{"compound": "orthorhombic tridymite (SiO2)", "space_group": "C2221, orthorhombic", "system": "biaxial ε∥ = +2%, (100) plane", "observed": "unstrained SiO2 (C2221): volume 15.08 Å³/atom (diffraction)", "method": "RPBE", "average volume per atom [Å³/atom]": 15.8}